Calculated properties

| compound | space group | system | functional | remark | result | expt. |
|---|---|---|---|---|---|---|
| LiAgF2 | Cm | - | GGA-PBEsol | - | volume 11.5 Å³/atom | - |
| WMo2ReS8 | - | two-dimensional crystal | GGA-PBE | - | work function 4.29 eV | - |
| HfTi2N3 | C2/m | C2/m order | PET-OMat-S (machine-learned potential) | - | bulk modulus 253 GPa | - |
| paraelectric SbSI | Pnma | +2.4% uniaxial strain along [010] | rev-vdW-DF2 | - | electron effective mass 0.33 m_e | - |
| RbBr | Fm-3m | on the lattice of KBr | PBE+D3(BJ)+SOC | - | hole mass (harmonic mean over directions) 1.194 m_e | - |
| wurtzite MgTe | - | - | vdW-DF-cx | - | lowest optical phonon at the zone centre (negative if imaginary) 35.44 cm⁻¹ | - |
| FeNiTe2 | P-3m1 | -2.4% biaxial strain in the (11-20) plane | GGA-PBEsol | - | strain normal to the (11-20) plane 2.177 % | - |
| ZrTiS4 | R-3m | - | GGA-PBEsol | - | formation energy -1.20 eV/atom | - |
| ordered ZnSe0.75Te0.25 | P3m1 | - | SevenNet-0 (machine-learned potential) | - | volume 25.1 Å³/atom | - |
| ordered Hf0.5Zr0.5O2 | Pmmn | -2% biaxial strain in the (001) plane | PET-OMAD-S+D3(BJ) (machine-learned potential) | - | energy relative to the unstrained cell 16.32 meV/atom; mean in-plane stress, positive in tension -12.62 GPa | - |
| CsBr | Fm-3m | on the lattice of CsCl | GW (G0W0 from PBE) | - | calculated band gap 7.02 eV | unstrained CsBr (Pm-3m): band gap = 7.3 eV |
| HfSnSe2Te2 | - | sheet, -1.5% biaxial strain in its plane | RPBE | doubtful | work function 5.16 eV | - |